Compound & Space group & System & expt. & Functional & Remark & Result \\
\hline
W$_{2}$TaTi & #47 & - & - & PET-OMAD-S (machine-learned potential) & without LO-TO splitting & ω$_{max}$(Γ) 282 cm-1 \\
Cu3SSe2 & Cmcm & - & - & MACE-MPA-0 (machine-learned potential) & - & E$_{form}$ -0.18 eV/atom \\
Ga3AlO6 & Cm & at 2.5 GPa & Al0.5Ga1.5O3 (alloy, monoclinic beta, C2/m): band gap = 5.15 eV (film, XPS energy loss onset) & GLLB-SC & - & calculated energy gap 4.91 eV \\
InScAl2N4 & Pm & - & - & GGA-PBEsol & doubtful & direction-averaged hole mass m$_{h}$ (harmonic mean) 2.301 m₀ \\
Ga$_{3}$PAs$_{2}$ & #8 & -2% uniaxial deformation along [010] & - & GGA-PBE & - & E(ε) − E(0) 3.333 meV per atom; uniaxial tensile stress (negative in compression) -2.380 GPa \\
ZnCaF$_{2}$I$_{2}$ & #166 & - & - & HSE06@PBE & - & calculated energy gap 4.39 eV \\
ordered In$_{0.5}$Ga$_{0.5}$Te & #123 & - & - & MACE-MPA-0 (machine-learned potential) & - & c$_{44}$ 15.51 GPa; ν (Hill average) 0.310; polycrystalline longitudinal sound velocity 3.287 km/s; polycrystalline transverse sound velocity 1.725 km/s; θ$_{D}$^el 188.1 K \\
ordered Ta$_{0.5}$Nb$_{0.5}$N & #187 & - & - & PET-MAD-S 1.6 (machine-learned potential) & - & bulk modulus B$_{0}$ 256 GPa \\
ordered PbS$_{0.375}$Se$_{0.625}$ & #6 & +1.6% biaxial strain parallel to (001), zero out-of-plane strain & - & optB88-vdW & - & average electron effective mass 0.14 m₀ \\
Ga$_{3}$Zr & #221 & - & - & GGA-PBEsol & without LO-TO splitting & ω$_{max}$(Γ) 228 cm-1 \\
AuSbS$_{2}$ & #12 & - & - & GGA-PBE & - & cell volume per atom 22.0 Å³/atom \\
β-GaN & - & +2.4% biaxial strain parallel to (110), zero out-of-plane strain & unstrained GaN (zincblende, F-43m): band gap = 3.3 eV (direct) & GW (G0W0@PBE) & - & calculated energy gap 2.37 eV \\
Y$_{2}$O$_{3}$ & #114 & +0.8% (110) biaxial strain & unstrained Y2O3 (Ia-3): band gap = 5.6 eV (approximate) & HSE06@PBE & - & calculated energy gap 4.92 eV \\
ordered W$_{0.75}$Mo$_{0.25}$O$_{3}$ & #107 & +0.75% (100) biaxial strain & - & GGA-PBEsol & doubtful & direction-averaged hole mass m$_{h}$ (harmonic mean) 1.678 m₀ \\
hexagonal CdSe & - & -1.5% uniaxial deformation along [11$\bar{2}$0] & - & MACE-MPA-0+D3(BJ) (machine-learned potential) & without LO-TO splitting & ω$_{max}$(Γ) 176 cm-1 \\
Mn$_{3}$TeO$_{6}$ & #148 & - & optical gap = 2.6 eV (from a plot for an indirect gap, at room temperature, by diffuse reflectance, on a powder) & HSE & not the ground state & calculated energy gap 2.01 eV \\
ordered Sc$_{0.25}$In$_{0.5}$Ga$_{0.25}$N & #8 & -1.5% biaxial strain parallel to (001), zero out-of-plane strain & - & LDA & - & E(ε) − E(0) 7.046 meV per atom; half-trace of the in-plane stress tensor (compression negative) -5.604 GPa \\
Sn$_{4}$C$_{3}$Ge & #38 & - & - & rev-vdW-DF2 & - & cell volume per atom 19.9 Å³/atom \\
Al3GaN4 & P3m1 & - & - & PET-MAD-S 1.6 (machine-learned potential) & - & E$_{form}$ -1.40 eV/atom \\
ordered MoS$_{1.75}$Se$_{0.25}$ & #6 & +1.5% uniaxial deformation along [010] & - & HSE06@PBE & - & calculated energy gap 1.21 eV \\
ordered Ge$_{0.75}$Si$_{0.25}$O$_{2}$ & #10 & +2% biaxial strain parallel to (100), zero out-of-plane strain & - & r²SCAN & - & direction-averaged hole mass m$_{h}$ (harmonic mean) 1.355 m₀; E(ε) − E(0) 13.60 meV per atom; half-trace of the in-plane stress tensor (compression negative) 12.38 GPa \\
BiSeCl & #62 & 3 GPa & - & GGA-PBE & doubtful: the cell's symmetry or starting geometry may have kept it from a lower structure; without LO-TO splitting & ω$_{max}$(Γ) 242 cm-1 \\
2H-WSe$_{2}$ & - & +4.5% (0001) biaxial strain & - & PET-OMAD-S+D3(BJ) (machine-learned potential) & - & E(ε) − E(0) 56.22 meV per atom; half-trace of the in-plane stress tensor (compression negative) 9.871 GPa \\
ordered CuIn$_{0.5}$Al$_{0.5}$O$_{2}$ & #164 & 4.5 GPa & - & GGA-PBE & - & ΔV/V -3.234 % \\